Computed values

HSEsol predicts that gallium selenide (Ga2Se5) in #87 has a computed minimum direct energy gap of 2.35 eV, a bandgap calculated with spin–orbit coupling (SOC) of 2.26 eV, a mass density of 5.28 g/cm3 and an energy above the convex hull of competing phases of 40 meV per atom. HSE06 hybrid DFT gives MoBO3 in #176 a computed minimum direct energy gap of 3.26 eV, a bandgap calculated with spin–orbit coupling (SOC) of 3.25 eV and a mass density of 4.42 g/cm3. HSE06 hybrid DFT gives Tm3O4F in #166 (remark: 4f levels left out) a computed minimum direct energy gap of 6.04 eV. HSE06 hybrid DFT predicts that LiSi2P3 in #36 has a computed minimum direct energy gap of 2.38 eV, a mass density of 2.27 g/cm3 and an energy above the convex hull of competing phases of 5 meV per atom. HSE06+D3 gives CuSbTe2 in #62 a computed minimum direct energy gap of 1.19 eV, a mass density of 6.76 g/cm3 and an energy above the convex hull of competing phases of 34 meV per atom. r2SCAN+U predicts that CsCu3O2 in P-3m1 has a computed minimum direct energy gap of 2.09 eV. r2SCAN meta-GGA gives inverse perovskite Sr3GeO in #62 a computed minimum direct energy gap of 0.61 eV. HSE06 hybrid DFT predicts that thallium zinc sulfide (Tl2Zn3S4) in #72 has a computed minimum direct energy gap of 2.32 eV. HSE06 hybrid DFT gives Na3BO3 in #176 a computed minimum direct energy gap of 4.45 eV. HSE06+D3 gives Bi2SiTe4 in R-3m a computed minimum direct energy gap of 0.66 eV, a mass density of 7.67 g/cm3 and an energy above the convex hull of competing phases of 105 meV per atom. HSE06 hybrid DFT gives GeB2O5 in P21 a computed minimum direct energy gap of 5.98 eV, a bandgap calculated with spin–orbit coupling (SOC) of 5.90 eV, a mass density of 3.63 g/cm3 and an energy above the convex hull of competing phases of 52 meV per atom. HSE06 hybrid DFT predicts that CsTaB2O6 in #31 has a computed minimum direct energy gap of 5.27 eV and a bandgap calculated with spin–orbit coupling (SOC) of 4.95 eV. HSE06 hybrid DFT gives calcium lead selenide (CaPbSe2) in #166 a computed minimum direct energy gap of 1.62 eV and a bandgap calculated with spin–orbit coupling (SOC) of 1.12 eV. HSE06+D3 predicts that SmRhS3 in Pnma (remark: 4f levels left out) has a computed minimum direct energy gap of 1.29 eV. HSE06 hybrid DFT gives gadolinium cobalt iridium boride (Gd2CoIrB4) in #11 a computed minimum direct energy gap of 0.85 eV. HSE06 hybrid DFT predicts that LiAlSiS4 in I222 has a computed minimum direct energy gap of 4.99 eV. HSE06 hybrid DFT gives palladium thorium oxide (Pd6ThO8) in #225 a computed minimum direct energy gap of 2.87 eV. HSE06 hybrid DFT gives rubidium platinum arsenide (Rb2PtAs2) in #63 a computed minimum direct energy gap of 1.19 eV. HSE06 hybrid DFT predicts that NaCaTiTaO6 in Pc has a computed minimum direct energy gap of 4.12 eV and a bandgap calculated with spin–orbit coupling (SOC) of 4.04 eV. r2SCAN meta-GGA predicts that titanium tin oxide (Ti2SnO6) in #15 has a computed minimum direct energy gap of 3.08 eV. In the lab, As2S3 (phase not stated) shows a smallest direct gap of 2.8 eV (single crystal, absorption). HSE06 hybrid DFT predicts that orpiment (As2S3) has a computed minimum direct energy gap of 2.94 eV. In experiments on BaTiO3 (P4mm), the band gap is 3.2 eV and the density is 5.9 g/cm³. In experiments on BaTiO3 (tetragonal, P4mm), the smallest direct gap is 3.05 eV (single crystal, 298 K, from k^2 extrapolation, optical absorption edge). r2SCANh predicts that rhombohedral BaTiO3 in R3m has a computed minimum direct energy gap of 4.13 eV, a bandgap calculated with spin–orbit coupling (SOC) of 3.75 eV, a mass density of 5.99 g/cm3 and an energy above the convex hull of competing phases of -40 meV per atom. HSE06 hybrid DFT predicts that PtSiS in Pca21 has a computed minimum direct energy gap of 2.41 eV, a mass density of 8.79 g/cm3 and an energy above the convex hull of competing phases of -53 meV per atom. HSE06 hybrid DFT predicts that calcium aluminum oxide (Ca2Al3O6) in #217 has a computed minimum direct energy gap of 2.00 eV, a mass density of 2.35 g/cm3 and an energy above the convex hull of competing phases of 33 meV per atom.